First-principles data

DFT-PBEsol predicts that lithium triniobate (C2/c, monoclinic) has a volume of 11.4 Å³ per atom. Measurements on LiNb3O8 (P21/c) find a volume of 11.39 Å³/atom (diffraction).
DFT-HSE06 gives Pt3S2O2Te2 (Cm, monoclinic) (remark: doubtful: it relaxed to a cell whose proportions differ from the given one's by over 8%) a volume of 18.5 Å³ per atom.
MACE-MPA-0 (machine-learned potential) predicts that RbGaGeBrCl5 (P1) has a volume of 32.9 Å³ per atom.
DFT-r2SCAN predicts that HgZnSSe (R3m, rhombohedral) (under biaxial strain of -0.5% in the (0001) plane) has a volume of 24.1 Å³ per atom.
DFT-HSE06 gives TiRhZn (C2/c) a volume of 14.5 Å³ per atom.
DFT-PBEsol predicts that Ga3NPSb (P3m1) (at 2 GPa) has a volume of 19.0 Å³ per atom.
PET-OMat-S (machine-learned potential) predicts that SrCu2O2 (I41/amd) (-1% uniaxial strain along [001]) has a volume of 15.0 Å³ per atom.
DFT-HSE06 gives CsBrCl (C2/m, monoclinic) a volume of 44.2 Å³ per atom.
r²SCAN+SOC predicts that YV2Ga2 (I4/mmm, tetragonal) (under 5 GPa) has a volume of 16.8 Å³ per atom.
DFT-PBEsol predicts that VCuAl (P4/nmm) has a volume of 13.1 Å³ per atom.
DFT-PBEsol gives Lu2NSeF (C2/m, monoclinic) a volume of 17.0 Å³ per atom.
DFT-PBEsol predicts that gallium(III) oxide (Pbcn, orthorhombic) (under biaxial strain of -1% in the (100) plane) has a volume of 9.4 Å³ per atom. In the lab, unstrained Ga2O3 (C2/m) shows a volume of 10.44 Å³/atom (273 K, diffraction).